DFT results

anatase-type zirconia by GGA-PBEsol (remark: without LO-TO splitting) => top zone-centre optical mode 612 cm^-1; vs expt.: ZrO2 (monoclinic, P21/c): highest zone-centre phonon = 753 cm⁻¹ (powder, Raman spectroscopy)
Pt4AlGa3Ge4 (P-43m), +2% uniaxial strain along [001] by GGA-PBEsol => cell volume per atom 17.6 Å3/atom
tetragonal BaNiPF (#129), (001) plane strained biaxially by +1.6% by BEEF-vdW => cell volume per atom 19.7 Å3/atom
rhombohedral Y$_{2}$B (#166) by r²SCAN => cell volume per atom 26.6 Å3/atom
orthorhombic Ba$_{2}$SrMgS$_{4}$ (#65) by WC (remark: doubtful) => directional harmonic mean hole mass ⟨1/m$_{h}$*⟩⁻¹ 0.637 m₀
cubic ZrIrAgIn (#216), constrained to the ZrIrCuIn lattice by HSE => lowest zone-center optical phonon frequency (negative if imaginary) 93.68 cm^-1
trigonal Cd$_{2}$OS (#156), under 2 GPa by SevenNet-l3i5 (machine-learned potential) => cell volume per atom 20.7 Å3/atom
tetragonal InY$_{2}$Ag (#123) by r²SCAN => electronic density of states near the Fermi level (within about 0.2 eV) 0.672 states/eV per atom, Fermi velocity averaged over the Fermi surface 3.903 10⁵ m/s
monoclinic HgCdSe$_{2}$ (#8), under 4 GPa by HSE => calculated smallest valence-to-conduction band gap at the same k-point 0.777 eV
hexagonal HfAuAl (#194) by GGA-PBEsol => lowest zone-center optical phonon frequency (negative if imaginary) -74.06 cm^-1
orthorhombic Cr$_{2}$MoFe$_{6}$Si$_{3}$ (#71) by MACE-MPA-0 (machine-learned potential) => Debye temperature from elastic constants 504.8 K
kappa-Co3AlC (Pm-3m) by r²SCAN => electronic density of states near the Fermi level (within about 0.2 eV) 0.521 states/eV per atom
cubic BaAu$_{5}$ (#216) by HSE => cell volume per atom 21.6 Å3/atom; vs expt.: BaAu5 (P6/mmm): volume = 21.23 Å³/atom (diffraction)
monoclinic Cu$_{3}$AgIn (#8) by GGA-PBEsol => electronic density of states near the Fermi level (within about 0.4 eV) 0.288 states/eV per atom, polycrystalline shear modulus in the Voigt-Reuss-Hill approximation 27.49 GPa, VRH Young's modulus 76.98 GPa, largest normal-mode wavenumber at the simulation cell's Brillouin-zone center 197.9 cm^-1, formation energy referenced to the I4/m phases of Ag$_{4}$In and Cu$_{4}$In 44.97 meV atom⁻¹, polycrystalline Poisson's ratio ν (Hill average) 0.400
Rb2K2Au4Se3S (Imm2) by GGA-PBEsol => conduction-band effective mass 0.37 m₀
SrPH (R3m) by r²SCAN => formation energy from the elements -0.90 eV atom⁻¹
α-lithium iodate, under 2.5 GPa by GGA-PBEsol => cell volume per atom 12.1 Å3/atom; vs expt.: LiIO3 (P63) at ambient pressure: volume = 13.44 Å³/atom (diffraction)
CsRbHOCl (P1), +1.5% biaxial strain in the (001) plane by HSE (remark: without LO-TO splitting) => top zone-centre optical mode 3862 cm^-1
orthorhombic ScZrNi$_{2}$ (#65) by PBEsol+DMFT => long-time d-shell moment in the paramagnet (maximum over sites) 0.085 μ_B, largest equal-time local magnetic moment of any d shell 1.033 μ_B, quasiparticle mass enhancement factor m*/m$_{b}$ 1.169
tetragonal HfGeS (#129) by HSEsol+SOC => electronic density of states near the Fermi level (within about 0.2 eV) 0.080 states/eV per atom
tetragonal RuIrNiAl$_{3}$ (#99) by r²SCAN => cell length a 2.981 Å, unit-cell edge length c 8.664 Å, ρ 9.336 g/cm^3, mean nearest-neighbour distance 2.533 Å
tetragonal SrMgTiPt$_{2}$ (#119) by vdW-DF2 => lowest zone-center optical phonon frequency (negative if imaginary) 85.61 cm^-1
Mo2SSe2Te (Pm), +2% biaxial strain in the (001) plane by r2SCAN+D3(BJ) => lowest zone-center optical phonon frequency (negative if imaginary) 102.6 cm^-1
orthorhombic Sn$_{2}$PbSiO$_{8}$ (#65) by DD-RSH-CAM+SOC => calculated smallest valence-to-conduction band gap at the same k-point 3.180 eV
hexagonal MgYCu$_{2}$ (#194) by GGA-PBEsol => c$_{33}$ 128.3 GPa, c$_{44}$ 35.96 GPa, polycrystalline Poisson's ratio ν (Hill average) 0.315, longitudinal wave velocity of the polycrystalline aggregate 4.700 km s⁻¹, transverse acoustic velocity v$_{T}$ in polycrystalline form 2.440 km s⁻¹, Debye temperature from elastic constants 309.8 K
wurtzite cadmium sulfide (#186) by LC-ωPBE => calculated band gap 7.06 eV; vs expt.: band gap = 2.42 eV
monoclinic SrLa$_{2}$TiO$_{6}$ (#12) by vdW-DF2 (remark: doubtful: it includes the strain energy of another functional's geometry) => formation energy from the elements -3.56 eV atom⁻¹
WS (I41md) by HSE => cell volume per atom 14.2 Å3/atom
rhombohedral CaMgSe$_{2}$ (#166) by TASK => directional harmonic mean hole mass ⟨1/m$_{h}$*⟩⁻¹ 0.499 m₀
tetragonal Ti$_{4}$FeCd (#123) by r²SCAN => electronic density of states near the Fermi level (within about 0.4 eV) 0.718 states/eV per atom, largest normal-mode wavenumber at the simulation cell's Brillouin-zone center 344.8 cm^-1
Ba2LaTaO6 (R-3), +2.4% biaxial strain in the (10-10) plane by MACE-MPA-0 (machine-learned potential) => lowest zone-center optical phonon frequency (negative if imaginary) 53.88 cm^-1
Rb2OsO2F4 (C2/m) by r²SCAN => formation energy from the elements -2.25 eV atom⁻¹